{"compound": "Na2HCl", "space_group": "R-3m", "system": "(11-20) facet, 5.6 Å thin film", "method": "PBEsol", "calculated electronic band gap [eV]": 3.02}
{"compound": "As2Si3O9", "space_group": "P63/m", "system": "2D sheet, 2L", "method": "LDA", "calculated electronic band gap [eV]": 4.95}
{"compound": "MgAu2Al", "space_group": "P63/mmc", "system": "(10-10) facet, 11.5 Å thin film", "method": "PBE", "calculated electronic band gap [eV]": 0.00}
{"compound": "CoPtSi4", "space_group": "R-3m", "system": "(11-20) surface, 7.8 Å film", "method": "r2SCAN+rVV10", "calculated electronic band gap [eV]": 0.00}
{"compound": "In4Ga6ScAlN12", "space_group": "Cm", "method": "PBE", "calculated electronic band gap [eV]": 0.63}
{"compound": "Ga3TeSe2", "system": "sheet", "method": "HSE06@PBE", "calculated electronic band gap [eV]": 2.34}
{"compound": "LaAgSb2", "space_group": "P4/nmm", "system": "(100) facet, 8.8 Å thin film", "expt.": "bulk LaAgSb2 (P4/nmm): band gap 0 eV (a metal, no gap)", "method": "PBEsol", "calculated electronic band gap [eV]": 0.00}
{"compound": "InGaNAs", "space_group": "R3m", "method": "PBE+D3(BJ)", "calculated electronic band gap [eV]": 0.00}
{"compound": "δ-gallium selenide", "space_group": "P63mc", "expt.": "GaSe (P63mc): band gap 3.5 eV (film, 1 layer, 77 K, scanning tunnelling spectroscopy)", "method": "PBE+D3(BJ)", "calculated electronic band gap [eV]": 0.80}
{"compound": "Pb3S2Se", "space_group": "P-3m1", "system": "(11-20) surface, 4.2 Å film", "method": "PBEsol", "calculated electronic band gap [eV]": 1.67}
{"compound": "MgMnS2", "space_group": "Cm", "method": "HSE06", "remark": "not the ground state", "calculated electronic band gap [eV]": 2.32}
{"compound": "InGaAlP3", "space_group": "Imm2", "system": "(010) facet, 5.9 Å thin film", "method": "HSE06@PBE", "calculated electronic band gap [eV]": 1.02}
{"compound": "PbSnO2", "space_group": "P4mm", "method": "HSE06@PBE", "calculated electronic band gap [eV]": 1.23}
{"compound": "BaGa2As2", "space_group": "P21/c", "system": "(010) facet, 14.8 Å thin film", "method": "PBEsol", "calculated electronic band gap [eV]": 0.85}
{"compound": "InGaAsSb", "space_group": "R3m", "system": "(11-20) facet, 4.4 Å thin film", "method": "PBE", "calculated electronic band gap [eV]": 1.22}
{"compound": "Sr5Ta2Nb2O15", "space_group": "P-3m1", "method": "HSE06@PBE", "calculated electronic band gap [eV]": 4.96}
{"compound": "Li2InGaSe4", "space_group": "Pm", "method": "LDA", "calculated electronic band gap [eV]": 0.00}
{"compound": "Ga4TeSeS2", "system": "sheet", "method": "PBE", "calculated electronic band gap [eV]": 1.43}
{"compound": "CuPt-ordered Ga2PAs", "space_group": "R3m", "system": "(11-20) surface, 4.0 Å film", "expt.": "bulk Ga2PAs (alloy, F-43m): band gap 2.0 eV (300 K)", "method": "HSE06@PBE", "calculated electronic band gap [eV]": 2.44}
{"compound": "Sc2VN3", "system": "(10-10)-oriented film, approximately 8 Å thick, {211} in cubic notation, with indium replacing the outermost scandium", "method": "HSE06+D3(BJ)-ATM", "calculated electronic band gap [eV]": 0.00}
{"compound": "zinc-blende SiGe", "system": "(110) facet, 5.9 Å thick hydrogen-passivated film", "expt.": "Si0.5Ge0.5 (alloy, amorphous): optical gap 1.43 eV (film, hydrogenated a-Si,Ge:H, about 50 at.% Ge, magnetron sputtered, Tauc plot)", "method": "HSE06@PBE", "calculated electronic band gap [eV]": 2.17}
{"compound": "wurtzite copper(I) chloride", "space_group": "P63mc", "system": "(10-10) facet, 13.2 Å thin film", "expt.": "bulk CuCl (F-43m): band gap 3.4 eV (direct)", "method": "HSEsol", "calculated electronic band gap [eV]": 2.63}
{"compound": "In2PSb", "space_group": "Pmn21", "method": "PBE+D2", "calculated electronic band gap [eV]": 0.00}
{"compound": "WSiGe", "space_group": "Cmmm", "system": "(010) facet, 15.9 Å thin film", "method": "RPBE", "calculated electronic band gap [eV]": 0.00}
{"compound": "Sb4SSe2Te3", "space_group": "Cm", "system": "2D sheet, 3L", "method": "LDA", "calculated electronic band gap [eV]": 0.20}
{"compound": "K2PtC2", "space_group": "P-3m1", "system": "(11-20) surface, 10.4 Å film", "method": "r2SCAN+rVV10", "calculated electronic band gap [eV]": 0.74}
{"compound": "W3Te2Se4", "system": "2D sheet", "method": "HSE06+D3(BJ)-ATM", "calculated electronic band gap [eV]": 1.94}
{"compound": "NaTl-type LiZn", "space_group": "Fd-3m", "system": "(111) surface, 14.0 Å film", "method": "PBE", "calculated electronic band gap [eV]": 0.00}
{"compound": "InGaSe2", "space_group": "P63mc", "method": "HSE06@PBE", "calculated electronic band gap [eV]": 1.08}
{"compound": "ReFe3", "system": "(0001)-oriented film, thickness ≈ 10 Å, indexed as {0001} in the underlying hexagonal cell", "method": "PBEsol", "remark": "doubtful", "calculated electronic band gap [eV]": 0.00}
{"compound": "β-germanium nitride", "space_group": "P63/m", "system": "(0001) facet, 7.7 Å thin film", "method": "PBEsol", "calculated electronic band gap [eV]": 0.84}
{"compound": "Ga2AlP2Sb", "space_group": "P3m1", "system": "(11-20) facet, 4.1 Å thin film", "method": "HSE06", "calculated electronic band gap [eV]": 2.51}